TiNbMo$_{2}$ (space group P4/mmm), Pb$_{Mo}$ center, sublattice concentration 1/16
functional: HSE06 hybrid DFT
remark: doubtful
ΔE$_{sub}$: -0.36 eV

Ta2WMoO11 (space group R3m), sheet, 2 layers
functional: r2SCAN+rVV10
cleaving energy: 0.56 J m⁻²

Sc2CS (space group P63/mmc), As substituting for S, 1 in 8
functional: HSE06 hybrid DFT
N(E) within ~0.4 eV of E$_{F}$: 0.091 states/eV per atom

Pt$_{3}$Au$_{2}$Cu$_{4}$ (space group C2/m), (100) surface, 8.0 Å thin film
functional: r2SCAN meta-GGA
mean nearest-neighbor separation: 2.597 Å
film thickness t from the outermost nuclear positions: 6.622 Å
closest atom–atom distance: 2.573 Å

Ir3Zn (space group I4/mmm), (100) surface, 7.6 Å film
functional: r2SCAN meta-GGA
workfunction: 5.25 eV

La2YNi (space group P4mm), (110) surface, 4.9 Å film
functional: PET-OMat-S (machine-learned potential)
surface energy γ: 0.59 J m⁻²

Yb$_{3}$Pd$_{4}$ (space group R$\bar{3}$), v$_{Pd}^{×}$ center (site 1 of 3), supercell size: 28 atoms, chemical potential limit: Pd-rich
functional: r2SCAN meta-GGA
defect formation enthalpy ΔH$_{f}$: 1.22 eV

InBiS (space group C2/m), 2D slab, 5L
functional: r2SCAN+D3(BJ)
harmonic mean of the directional hole effective masses: 0.190 m_0

Cs$_{2}$AgPbBr$_{6}$ (space group I4/m)
functional: r2SCAN meta-GGA
N(E) within ~0.4 eV of E$_{F}$: 0.167 states/eV per atom
Voigt–Reuss–Hill shear modulus: 10.58 GPa
isotropic Young's modulus in the Voigt–Reuss–Hill (VRH) scheme: 27.92 GPa
Poisson's ratio (Hill): 0.320
isotropic aggregate V$_{P}$: 2.849 km s⁻¹
S-wave velocity of the polycrystalline material: 1.466 km s⁻¹

Ag$_{2}$WSe$_{4}$ (space group I$\bar{4}$2m)
functional: HSE06 hybrid DFT
remark: doubtful
average electron effective mass: 1.14 m_0

ZrCrB (space group P4/nmm)
functional: r2SCAN meta-GGA
average volume per atom: 12.9 Å3/atom

Sc$_{4}$RhGa$_{3}$ (space group P4/mmm), (110) surface, 4.7 Å thin film
functional: GGA-PBEsol
workfunction: 3.69 eV

YRuP (space group P$\bar{6}$2m), v$_{Ru}^{×}$ center, simulation box of 27 atoms
functional: vdW-DF3-opt1
N(E) within ~0.4 eV of E$_{F}$: 0.356 states/eV per atom

Pd$_{2}$Ge (space group I4/mmm), v$_{Ge}^{×}$ center, simulation box of 24 atoms
functional: PBEsol+DMFT
maximum dynamically screened moment of a d shell in the paramagnetic state: 0.016 μ_B
largest instantaneous d-electron local moment: 0.754 μ_B

CaLaAgSi$_{3}$ (space group Fmmm), Al$_{Si}$ center (site 1 of 2), sublattice concentration 1/12
functional: r2SCAN meta-GGA
a: 8.385 Å
lattice constant b: 8.779 Å
cell length c: 14.57 Å
average of the 3 shortest interatomic distances from the doping site: 2.439 Å
relative change in volume per atom: 1.177 %

ScGaIn6Al2N10 (space group C2)
functional: GGA-PBEsol
average volume per atom: 13.8 Å3/atom

Li$_{4}$Nb$_{4}$S$_{7}$O (space group Cm)
functional: MACE-MPA-0+D3(BJ) (machine-learned potential)
formation energy from the elements: -1.49 eV atom⁻¹

Ta$_{2}$Ru (space group Fmmm)
functional: vdW-DF3-opt2
average volume per atom: 16.4 Å3/atom

KNa$_{2}$VO$_{4}$, (100)-oriented film, ≈14-Å-thick layer, indices in the ordered crystal's lattice basis
functional: HSE12
conduction band minimum below the vacuum level: 2.04 eV

Ba2CaAg2S4 (space group C2/m), (010) surface, 6.1 Å film
functional: HSE06 hybrid DFT
conduction band minimum below the vacuum level: 3.00 eV

Ta2Pt9Al (space group P4/mmm)
functional: HISS
N(E) within ~0.4 eV of E$_{F}$: 0.441 states/eV per atom

Zn$_{2}$Ga$_{2}$Al$_{3}$ (space group C2/m), (100) surface, 11.4 Å thin film
functional: BLYP
remark: doubtful: it includes the strain energy of another functional's geometry
surface energy γ: 0.24 J m⁻²

MgYAu$_{2}$ (space group P4/mmm)
functional: HSE06 hybrid DFT
N(E) within ~0.4 eV of E$_{F}$: 0.392 states/eV per atom

strontium trisulfide, (100)-oriented film, roughly 13 Å in thickness, outermost S sites occupied by O
functional: sX-LDA
remark: doubtful: the cells may differ in a second way, such as a distortion that only some of them made, so their differences needn't come from the stated change
calculated direct band gap: 2.511 eV

LaZnAsN (space group R3m), (11$\bar{2}$0) surface, 4.0 Å thin film
functional: AM05
workfunction: 3.66 eV

MoNi$_{5}$ (space group Cmmm), Pt$_{Ni}$ center (site 3 of 3), sublattice concentration 1/30
functional: r2SCAN+rVV10
remark: doubtful: it includes the strain energy of another functional's geometry
ΔE$_{sub}$: -0.45 eV

Pd$_{3}$AgTe (space group P2$_{1}$/m)
functional: GGA-PBEsol
average volume per atom: 16.5 Å3/atom

MoPd2 (space group Cmcm), (100) surface, 8.2 Å film
functional: r2SCAN meta-GGA
surface energy γ: 2.36 J m⁻²

In$_{4}$GaAlSb$_{6}$ (space group Pmm2), Cd$_{In}$ center (site 2 of 4), sublattice concentration 1/8
functional: r2SCAN meta-GGA
N(E) within ~0.4 eV of E$_{F}$: 0.397 states/eV per atom

CsAgCl$_{2}$ (space group Cmcm), (001) surface, 5.5 Å thin film
functional: r2SCAN meta-GGA
conduction band minimum below the vacuum level: 2.24 eV

InSb$_{2}$O$_{4}$Cl (space group P4/mmm)
functional: HSE06 hybrid DFT
calculated band-gap energy: 1.89 eV

corundum-type indium sulphide, Bi$_{In}$ center, sublattice concentration 1/16
functional: DD-RSH-CAM
calculated largest E$_{g}$ near the Fermi energy: 1.435 eV
calculated energy gap between occupied and unoccupied states: 1.435 eV
measured: undoped In2S3 (I41/amd): band gap 2.12 eV (powder, optical characterisation)